Simulation summary

BaSrMg2SeS3 (space group Pmm2) / WC / orientationally averaged effective hole mass (harmonic average) 0.567 m₀
Au2 Ba2 Zn1 (space group Immm, no. 71) / DFT-PBEsol / bulk elastic modulus 40 GPa
Ba1 Cu2 Mg2 (space group I4/mmm, no. 139), under uniaxial strain of -0.75% in the [001] direction / DFT-r2SCAN / N(E) within ~0.2 eV of E$_{F}$ 0.547 states/eV per atom
Ca2 In1 Ni1 (space group P4/mmm, no. 123) / DFT-r2SCAN / ρ$_{calc}$ 4.429 g cm⁻³ / average nearest-neighbor distance 3.067 angstrom / mean interatomic distance between nickel and its 8 nearest neighbouring atoms 2.979 angstrom
Cu1 Ga3 P2 Te2 (space group P-4m2, no. 115) / PET-MAD-S 1.6 (machine-learned potential) / elastic modulus C$_{44}$ 47.74 GPa / ν$_{VRH}$ 0.258 / speed of sound (longitudinal, polycrystalline) 4.643 km/s / isotropic aggregate V$_{S}$ 2.652 km/s / Debye temperature from elastic wave velocities 305.9 K
Bi1 In1 O2 Sc1 (space group I4mm, no. 107), (001) plane strained biaxially by -1.2% / DFT-PBEsol / N(E) within ~0.2 eV of E$_{F}$ 0.214 states/eV per atom / energy relative to the unstrained structure 3.151 meV per atom / average in-plane stress (tensile positive) -2.416 GPa
Sb1 Sc1 Se1 (space group P4/nmm, no. 129) / MACE-MPA-0 (machine-learned potential) / bulk elastic modulus 56 GPa
TiO$_{2}$-B / HSE06+BSE / E$_{b}$^exc of the direct-exciton ground state 0.555 eV / lowest bright exciton energy 3.977 eV / refractive index at 589 nm including excitonic effects 2.486 [experimental value: TiO2 (anatase, I41/amd): refractive index 2.6 (at 589 nm, natural mineral); TiO2 (rutile, P42/mnm): exciton binding energy 6 meV]
Na1 Rb1 S1 (space group P-6m2, no. 187) / SCAN+rVV10 / atomic volume 29.1 Å^3/atom [experimental value: Na1 Rb1 S1 (P4/nmm): volume 27.78 Å³/atom (diffraction)]
Ba1 Cr1 F6 (space group R-3m, no. 166), at p = 12 GPa / CHGNet 0.3.0 (machine-learned potential) / atomic volume 12.5 Å^3/atom [experimental value: Ba1 Cr1 F6 (R-3m) at ambient pressure: volume 13.83 Å³/atom (diffraction)]
MoVC (space group P21/m) / DFT-r2SCAN / atomic volume 11.7 Å^3/atom
O6 Pb1 Ta2 (space group C2/m, no. 12) / DFT-r2SCAN / low-frequency dielectric constant 26.9 [experimental value: O6 Pb1 Ta2 (orthorhombic): static permittivity 300 (ceramic, 298 K, small-signal, approximate)]
hexagonal V$_{2}$N / rSCAN / calculated electronic band gap 0.00 eV
Co2 Ni1 P6 Si3 (space group C2, no. 5), at p = 4 GPa / DFT-r2SCAN / min. optical phonon freq. at Γ (imag. as negative) 52.09 cm⁻¹
NaCa2BiO (space group P4/mmm) / PET-OMAD-S+D3(BJ) (machine-learned potential) / atomic volume 20.3 Å^3/atom
Hg1 Mg4 S1 Te4 (space group R3m, no. 160), at the lattice parameters of Cd$_{4}$HgSTe$_{4}$ / DFT-HSE06 / calculated electronic band gap 1.35 eV